First-principles data

Pa3UO8 (R-3m) | r2SCAN | theoretical full band gap of the gapped spin channel: 4.42 eV
C₈H₈O₁₄P₂Sn₄ (P2₁/c, no. 14) | r2SCAN+rVV10 | net magnetization: 0.0 μB per atom
Cs₃La₂NpS₆ (C2/m, no. 12) | r2SCAN+rVV10 | formation energy: -2.1 eV per atom
Sc4Co2CuZn (R-3m) | r2SCAN | ρλ along the worst axis: 13.7 ×10⁻¹⁶ Ω m² | charge-current spin polarization P_j: 55 %
BiCoPdO₆ (P-31c, no. 163) | r2SCAN+U | imaginary part of the interband dielectric function at 0.5 eV: 6.5 | imaginary part of the interband dielectric function at 0.75 eV: 8.8 | imaginary part of the interband dielectric function at 1 eV: 11 | imaginary part of the interband dielectric function at 1.25 eV: 13 | imaginary part of the interband dielectric function at 1.5 eV: 12 | imaginary part of the interband dielectric function at 2 eV: 4.4
FrIO₃ (R3m, no. 160) | HSE06 | theoretical lowest direct bandgap: 4.43 eV | theoretical E_g^SOC: 4.19 eV | theoretical direct gap E_g,dir with spin-orbit coupling included: 4.19 eV
SrRh₂Sb₂ (I4/mmm, no. 139) | r2SCAN | Rh spin moment magnitude (with SOC): 0.34 μB | net μ_spin (SOC): 0.81 μB per formula unit
beta-Ag₂MoO₄ | r2SCAN | K_0: 84 GPa
cubic perovskite KMnF₃ (Pm-3m, no. 221) | r2SCAN+U | band-gap shift per unit pressure: -14.9 meV/GPa | theoretical dE_g/d ln V: 1.03 eV | theoretical volume deformation potential of the minimum direct band gap: 0.69 eV | logarithmic volume derivative of the magnetic moment: 0.08 | modulus of hydrostatic compression: 69.2 GPa; vs experiment: bulk modulus = 64.9 GPa (adiabatic)
Hf3Cu2In3 (P-62m) | r2SCAN | ρλ along the worst axis: 24.8 ×10⁻¹⁶ Ω m²
Ba₃Te₂O₉ (P6₃/mmc, no. 194) | r2SCAN | average QTAIM charge of Ba: 1.65 e | average QTAIM charge of Te: 3.30 e | average QTAIM charge of O: -1.29 e
Zn₄MnSe₅ (I-4, no. 82) | r2SCAN+rVV10 | d_NN(Zn–Se): 2.44 Å | d_NN(Mn–Se): 2.52 Å
TiCoSi (Pnma, no. 62) | r2SCAN | plasma frequency ω_p: 1.64 eV | Fermi velocity v_F (rms): 1.71 ×10⁵ m/s | resistivity–mean free path product (ρλ): 33.4 ×10⁻¹⁶ Ω m² | lowest plasma frequency ω_p: 1.57 eV | highest plasma frequency ω_p in any direction: 1.68 eV | resistivity–mean free path product along the best axis: 31.6 ×10⁻¹⁶ Ω m²
AgAlP₂S₆ (Fdd2, no. 43) | r2SCAN | d_NN(P–S): 2.02 Å | d_NN(Al–S): 2.41 Å | d_NN(Ag–S): 2.78 Å
InPS₄ (P2₁/c, no. 14) | r2SCAN+rVV10 | stiffness matrix element C46: -2.6 GPa
Mn₉S₈ (Fm-3m, no. 225) | HSE06 | theoretical band gap E_g: 0.0 eV